Calculated properties

We ran PET-OMat-S (machine-learned potential) on monoclinic CoGe(1 0 0) surface (d_slab = 5.7 Å) and found that its surface energy per unit area is 1.67 J/m².
We ran HSE06 on tetragonal ZrSiS(1 0 0) surface (P4/nmm, tetragonal) (d_slab = 5.3 Å) and found that its work function Φ is 4.26 eV.
When the (110) surface of RhCoAl2 (P4/mmm) (6.2 Å film) is calculated with PBEsol, the DOS near E_F (about ±0.2 eV) is 0.629 states/eV per atom, the spin polarization around the Fermi energy is -10.14 % and the maximum local spin moment is 0.219 Bohr magnetons.
We ran PBEsol on the (10-11) surface of hexagonal-diamond Ge (P63/mmc) (7.7 Å film, hydrogen-capped) and found that its E_vac − E_CBM is 3.56 eV.
We ran PBE on rhombohedral SnGeSeTe(11-20) surface (R3m, rhombohedral) (d_slab = 14.9 Å) and found that its average nearest-neighbor distance ⟨d_NN⟩ is 2.743 Å, its z_max − z_min of the slab's atomic positions is 12.80 Å and its minimum nearest-neighbour distance is 2.674 Å.
We ran PBEsol on tetragonal CdPtY(1 1 0) surface (I4mm, tetragonal) (d_slab = 5.2 Å) and found that its average nearest-neighbor distance ⟨d_NN⟩ is 2.770 Å, its z_max − z_min of the slab's atomic positions is 2.781 Å and its minimum nearest-neighbour distance is 2.742 Å.
We ran PBEsol on rhombohedral HgCd4Te5(11-20) surface (R3m, rhombohedral) (d_slab = 6.9 Å) and found that its E_vac − E_VBM is 5.17 eV.
Experiment gives SnO2 (P42/mnm) an electron affinity of 5 eV. We ran r²SCAN+D3(BJ) on a sheet of SnO2 (P63mc) (1 layer) and found that its E_vac − E_CBM is 5.34 eV.
We ran LDA on a thin film exposing the (001) face of YN (film thickness ~12 Å) and found that its unit-cell parameter a is 3.401 Å, its average nearest-neighbor distance ⟨d_NN⟩ is 2.329 Å and its height difference Δz between the highest and lowest atoms is 9.506 Å.
We ran LDA on neutral V_P (site 2 of 3) in a sheet of SiP (supercell size: 36 atoms) (remark: doubtful) and found that its work function Φ is 5.57 eV.
We ran PBEsol on orthorhombic Co3La2(1 1 0) surface (Cmce, orthorhombic) (d_slab = 4.3 Å) and found that its average nearest-neighbor distance ⟨d_NN⟩ is 2.551 Å, its z_max − z_min of the slab's atomic positions is 3.236 Å and its minimum nearest-neighbour distance is 2.354 Å.
When Li4Mg2Ag8ZnCd (P2/m) is calculated with LDA, the DOS near E_F (about ±0.4 eV) is 0.307 states/eV per atom.
We ran PBE on neutral V_Cu in tetragonal Al4CuCo (P4/mmm, tetragonal) (24-atom host supercell, chemical potentials taken from the elemental phases) and found that its E_f is 0.73 eV.
When rhombohedral Pd4Si3Ge (R3, rhombohedral) is calculated with PET-OMAD-S (machine-learned potential), the B_0 is 156 GPa.
When In_Ge in orthorhombic GeSi2N4 (Imma, orthorhombic) (1-in-4 replacement) is calculated with HSE06 (remark: doubtful), the net spin magnetic moment per cell is 0.487 Bohr magnetons and the maximum local spin moment is 0.054 Bohr magnetons.
We ran PBE on neutral P_In in tetragonal In2PAs (P-4m2, tetragonal) (supercell size: 32 atoms) and found that its mean outward relaxation of the nearest neighbours around the defect is -0.128 Å and its greatest distance moved by any host atom is 0.160 Å.
We ran rev-vdW-DF2 on a nanosheet of rhombohedral SnBaPCl (R3m, rhombohedral) (2-layer) (remark: doubtful) and found that its work function Φ is 3.91 eV.
When monoclinic Sc2CaTe2Se2 (P2/m, monoclinic) is calculated with PBEsol, the formation enthalpy is -1.55 eV atom⁻¹.
When tetragonal Ru2NbTi(1 1 0) surface (P4/mmm, tetragonal) (d_slab = 4.3 Å) is calculated with PET-OMat-S (machine-learned potential), the surface energy per unit area is 2.17 J/m².
We ran PET-OMAD-S (machine-learned potential) on trigonal Mo3TaN4(10-10) surface (P-3m1, trigonal) (d_slab = 7.4 Å) and found that its surface energy per unit area is 1.96 J/m².
When In_Mo (next to 6 Se) in trigonal Mo2SSe3 (P3m1, trigonal) (doped with 25% indium and biaxially strained by -0.75% in the (0001) plane) is calculated with PBE+D3(BJ), the calculated HOMO-LUMO gap is 0.000 eV.
We ran LAK on Sc_Nb in trigonal MoNbSe3Te (P3m1, trigonal) (1-in-4 replacement) (remark: doubtful: it includes the strain energy of another functional's geometry) and found that its substitution energy E_sub is -0.76 eV.
We ran r2SCAN on the (001) surface of TiSiGe (P2/c) (12.0 Å film) and found that its surface energy per unit area is 1.70 J/m².
We ran RPBE on neutral Mo_Ni in orthorhombic NiPtMo (Imm2, orthorhombic) (27-atom host supercell, chemical potentials taken from the elemental phases) (remark: doubtful: it includes the strain energy of another functional's geometry) and found that its E_f is 1.52 eV.
When KTlO (C2/m) is calculated with r2SCAN, the static relative permittivity is 9.6.
When tetragonal Ti2CaSrO6 (P4/mmm, tetragonal) is calculated with PBE, the unit-cell parameter a is 3.910 Å, the unit-cell parameter c is 7.816 Å, the density ρ is 4.439 g/cc, the average nearest-neighbor distance ⟨d_NN⟩ is 2.108 Å and the mean Sr–neighbor distance (12 nearest neighbors) is 2.785 Å.
We ran r2SCAN on Zn_Al in tetragonal Al2CuIr (P4/mmm, tetragonal) (6.25% Zn-doped) and found that its unit-cell parameter a is 2.970 Å, its unit-cell parameter c is 5.975 Å, its mean distance between the dopant and its 8 nearest neighbours is 2.608 Å and its volume change per atom is -0.002 %.
In experiments on TiO2 (brookite, Pbca), the mean surface energy is 1 J/m² (calorimetry). When brookite TiO2(0 1 0) surface (d_slab = 13.8 Å) is calculated with Buckingham (force field), the surface energy per unit area is 2.18 J/m².
We ran HSE06@PBE on the (010) surface of In3AlGa2P3As3 (Cm) (18.3 Å film) and found that its E_vac − E_VBM is 5.20 eV.
Experiment gives Ag2S (P21/c) a volume of 18.90 Å³/atom (diffraction). We ran PBE on orthorhombic Ag2S (Cmcm, orthorhombic) and found that its atomic volume is 22.6 Å³ per atom.
We ran PBEsol on tetragonal Na2HF(1 1 0) surface (P4/mmm, tetragonal) (d_slab = 4.7 Å) and found that its E_vac − E_CBM is 0.72 eV.
When orthorhombic MoTi(1 0 0) surface (Cmmm, orthorhombic) (d_slab = 11.1 Å) is calculated with r2SCAN, the DOS near E_F (about ±0.2 eV) is 1.272 states/eV per atom.